Computed values

Task: estimate the r2SCAN meta-GGA result for CaCrN [P4_2/mmc].
Answer: cell volume per atom 16.3 Å³ per atom

Task: estimate the r²SCAN+rVV10 result for TaNbTe [P4/nmm].
Answer: cell volume per atom 21.5 Å³ per atom

In the lab, AlLiO6Si2 (C2/c) shows a volume of 9.73 Å³/atom (293 K, diffraction).
Task: estimate the r2SCAN meta-GGA result for AlLiO6Si2 [Aea2].
Answer: cell volume per atom 12.5 Å³ per atom

Q: What does LAK give for chalcopyrite-type P2SiZn?
A: The cell volume per atom is 19.4 Å³ per atom.

Task: estimate the r2SCAN meta-GGA result for AuClLi2S [Pnma].
Answer: cell volume per atom 22.7 Å³ per atom

Task: estimate the r²SCAN+rVV10 result for BaGeN2 [Cmce].
Answer: cell volume per atom 16.4 Å³ per atom

Task: estimate the r2SCAN meta-GGA result for CsKO5SrW [P4/nmm].
Answer: cell volume per atom 17.5 Å³ per atom

Q: What does r²SCAN+U give for Co3CuO6 [R32]?
A: The cell volume per atom is 8.8 Å³ per atom.

Q: What does r2SCAN meta-GGA give for Ca2Cl2Cu3O4 [I4/mmm]?
A: The cell volume per atom is 15.8 Å³ per atom.

Q: What does r2SCAN meta-GGA give for In3Pt2Sr [P6/mmm]?
A: The cell volume per atom is 22.6 Å³ per atom.

Q: What does r²SCAN+rVV10 give for Y2Te3 [R-3m]?
A: The cell volume per atom is 34.6 Å³ per atom.

Task: estimate the r²SCAN+U result for MnO4V [I4_1md].
Answer: cell volume per atom 9.6 Å³ per atom

Task: estimate the r²SCAN+D4 result for Cl2·2H2O [C2].
Answer: cell volume per atom 13.9 Å³ per atom

Q: What does r2SCAN meta-GGA give for CoFeMn [Pnma]?
A: The cell volume per atom is 12.3 Å³ per atom.

Task: estimate the r2SCAN meta-GGA result for Li2O2Zn [I4_1/acd].
Answer: cell volume per atom 9.3 Å³ per atom

Q: What does r2SCAN meta-GGA give for AgIrO2 [R-3m]?
A: The cell volume per atom is 13.3 Å³ per atom.

Task: estimate the r²SCAN+U result for Cs6FeMo2O10 [P-1].
Answer: cell volume per atom 26.6 Å³ per atom

Q: What does r2SCAN meta-GGA give for B6Ca2Rh9 [P6/mmm]?
A: The cell volume per atom is 13.5 Å³ per atom.

As measured, H2Mg (P42/mnm) has a volume of 10.27 Å³/atom (diffraction).
Task: estimate the r²SCANh result for gamma-H2Mg.
Answer: cell volume per atom 9.8 Å³ per atom

Q: What does r²SCAN+U give for Cs2F11V2 [I4/mmm]?
A: The cell volume per atom is 19.9 Å³ per atom.

Task: estimate the r2SCAN meta-GGA result for K2Mn2MoN4 [P4_2/nnm].
Answer: cell volume per atom 17.8 Å³ per atom

In experiments on O3Sb2 (Fd-3m), the volume is 17.34 Å³/atom (diffraction).
Task: estimate the r²SCAN+rVV10 result for O3Sb2 [Cmc2_1].
Answer: cell volume per atom 17.2 Å³ per atom

Task: estimate the r2SCAN meta-GGA result for AuCdHf [P-62m].
Answer: cell volume per atom 19.5 Å³ per atom

Task: estimate the r2SCAN meta-GGA result for Ba2Cs2O9U2 [P1] (no spin).
Answer: cell volume per atom 18.6 Å³ per atom

Task: estimate the DFT (PBE) result for AgRbS [Cmcm].
Answer: cell volume per atom 39.4 Å³ per atom

Task: estimate the r2SCAN meta-GGA result for K3BiO3 [Cm] (no spin).
Answer: cell volume per atom 22.1 Å³ per atom

Task: estimate the r²SCAN+U result for Fe2CrO4 [Imma].
Answer: cell volume per atom 10.8 Å³ per atom

Task: estimate the r2SCAN meta-GGA result for Ru2AsP3 [Pm].
Answer: cell volume per atom 15.1 Å³ per atom

Q: What does DFT (PBEsol) give for Ag4Ca4Ga [I4/mmm]?
A: The cell volume per atom is 25.4 Å³ per atom.

Q: What does r²SCAN+U give for Ba4FeO5 [Cmcm]?
A: The cell volume per atom is 19.7 Å³ per atom.

Q: What does r2SCAN meta-GGA give for B6Ca2Pt9 [P6/mmm]?
A: The cell volume per atom is 15.0 Å³ per atom.

Q: What does r2SCAN meta-GGA give for LiMnN [P4/nmm]?
A: The cell volume per atom is 10.2 Å³ per atom.